DFT results

We ran r²SCAN+rVV10 on intermetallic NiAuAgIn (I-4m2, no. 119) and found that its ΔHf is 0.0 eV atom⁻¹.
We ran WC on the cesium sodium cadmium sulfide CsNaCdS2 (P3m1, no. 156) and found that its electron effective mass m* is 0.20 m₀.
When intermetallic W8NbMo (P-1, no. 2) ((001) biaxial strain, ε = -3%) is calculated with PET-OMAD-S (machine-learned potential), the average volume per atom is 15 Å^3/atom.
When intermetallic MgYScCo2 (I-4m2, no. 119) is calculated with SevenNet-0 (machine-learned potential), the bulk modulus B0 is 93 GPa.
We ran LAK on GaAlNP (P3m1, no. 156) (pressure: 4.5 GPa) and found that its average volume per atom is 15 Å^3/atom.
We ran PET-MAD-S 1.6 (machine-learned potential) on Sn2Ge5C (Cmm2) and found that its average volume per atom is 22 Å^3/atom.
We ran Stillinger-Weber (force field) on ordered ZnS0.25Se0.5Te0.25 (I-4, no. 82) and found that its VRH shear modulus G is 33.29 GPa, its Hill Young's modulus EH is 87.12 GPa, its C11 is 111.3 GPa, its C12 is 59.86 GPa, its C13 is 58.09 GPa and its C33 is 108.2 GPa.
When Ba2ZnO2Br2 (C2/m, no. 12) is calculated with HISS+SOC, the harmonic mean of the directional hole effective masses is 1.593 m₀, the VRH shear modulus G is 18.13 GPa, the Hill Young's modulus EH is 46.87 GPa, the maximum zone-centre phonon frequency ω_max of the modelled cell is 711.4 cm^-1, the νH is 0.292 and the speed of sound (longitudinal, polycrystalline) is 3.492 km s⁻¹.
When intermetallic Rh5Cu (P4/mmm, no. 123) is calculated with HSE06 (remark: doubtful: it includes the strain energy of another functional's geometry), the ΔHf is 0.0 eV atom⁻¹.
When the rubidium barium cadmium oxide Rb2BaCd2O4 (C2/m, no. 12) is calculated with MACE-MPA-0+D3(BJ) (machine-learned potential), the VRH shear modulus G is 19.90 GPa, the Hill Young's modulus EH is 51.56 GPa, the νH is 0.295, the speed of sound (longitudinal, polycrystalline) is 3.661 km s⁻¹, the transverse acoustic velocity vT in polycrystalline form is 1.973 km s⁻¹ and the Debye temperature derived from elastic moduli is 235.7 K.
We ran PET-MAD-S 1.6 (machine-learned potential) on CsNS3 (R3m, no. 160) (remark: without LO-TO splitting) and found that its highest-frequency Γ mode without LO–TO splitting is 844 cm^-1.
When intermetallic Ta2VFe2Co (C2/m, no. 12) is calculated with PET-OMat-S (machine-learned potential), the bulk modulus B0 is 193 GPa.
We ran PET-OMat-S (machine-learned potential) on intermetallic Eu2Cu2In (Immm, no. 71) (remark: without LO-TO splitting) and found that its highest-frequency Γ mode without LO–TO splitting is 151 cm^-1.
We ran v2-sregTM on CsCl-type MnZn (lattice fixed to that of MnAl) and found that its mean density of states in a window of roughly ±0.2 eV centred on EF is 0.723 states/eV per atom, its average electron speed at the Fermi level is 3.469 10⁵ m/s, its spin polarisation near the Fermi level is -26.24 % and its largest local magnetic moment (spin contribution) is 3.248 μ_B. In the lab, unstrained Mn0.50Zn0.50 (alloy, β1, CsCl type, Pm-3m) shows an ordered moment of 3.4 μB (for Mn, canted, total Mn moment, neutron diffraction).
We ran PET-OMAD-S (machine-learned potential) on YPd5Ge (P4/mmm) and found that its average volume per atom is 16 Å^3/atom.
We ran HSE06 on intermetallic ZrAu2Al (P63/mmc, no. 194) and found that its mean density of states in a window of roughly ±0.2 eV centred on EF is 0.366 states/eV per atom.
When Ba2MnZn2As2O2 (I4/mmm, no. 139) ((001) biaxial strain, ε = -1%) is calculated with TM, the mean density of states in a window of roughly ±0.2 eV centred on EF is 0.244 states/eV per atom, the spin polarisation near the Fermi level is -64.12 % and the largest local magnetic moment (spin contribution) is 4.214 μ_B.
We ran PBEsol on K2SnGeTe4 (Fmm2) and found that its calculated density is 3.841 g/cc, its average nearest-neighbor distance ⟨dNN⟩ is 2.841 Å, its a-axis lattice constant is 8.422 Å, its lattice constant b is 10.41 Å, its unit-cell parameter c is 15.39 Å and its average nearest-neighbor distance at the 4-coordinate K site is 3.399 Å.
When defect chalcopyrite CdGa2Te4 is calculated with AM05 (remark: doubtful: it includes the strain energy of another functional's geometry), the ΔHf is -0.3 eV atom⁻¹.
When Mg3BN3 (P4/mmm, no. 123) is calculated with LMBJ, the electron effective mass m* is 0.37 m₀.
When ordered Mg0.25Hg0.75Se0.5Te0.5 (Cmm2, no. 35) is calculated with PBEsol, the average volume per atom is 31 Å^3/atom.
When Y5SbBi4 (Immm) is calculated with SCAN, the theoretical band gap is 0.0 eV.
We ran HSE06 on Ti2CO (R3m) and found that its ΔHf is -1.9 eV atom⁻¹.
We ran PBEsol on Sc2ZnAl3 (R-3m) and found that its room-temperature resistivity is 21 μΩ·cm.
We ran r2SCAN on intermetallic VPtGa (F-43m, no. 216) and found that its electron effective mass m* is 0.24 m₀.
When defect chalcopyrite CdAl2Se4 (I-4, no. 82) is calculated with r2SCAN, the average volume per atom is 26 Å^3/atom. Measurements on it find a volume of 25.20 Å³/atom (diffraction).
We ran MACE-MPA-0 (machine-learned potential) on the barium niobium nickel arsenide BaNbNiAs2 (I-4m2, no. 119) and found that its C44 is 33.99 GPa, its νH is 0.321, its speed of sound (longitudinal, polycrystalline) is 4.421 km s⁻¹, its transverse acoustic velocity vT in polycrystalline form is 2.270 km s⁻¹ and its Debye temperature derived from elastic moduli is 268.3 K.
We ran PBEsol on BiInO3 (Pna21) and found that its average volume per atom is 14 Å^3/atom. Experimentally, it has a volume of 13.99 Å³/atom (diffraction).
We ran AM05 on KAgO2 (C2/c) (+1% biaxial strain in the (001) plane) and found that its theoretical band gap is 1.2 eV.
When rock salt CdSe ((110) biaxial strain, ε = -2.4%) is calculated with MS2, the average volume per atom is 22 Å^3/atom. As measured, unstrained CdSe (P63mc) has a volume of 28.05 Å³/atom (diffraction).
When Sc4GeO8 (C2/m) is calculated with r2SCAN, the static relative permittivity is 15.
We ran N12 on the potassium vanadium bromide KVBr6 (C2/m, no. 12) and found that its ΔHf is -0.8 eV atom⁻¹.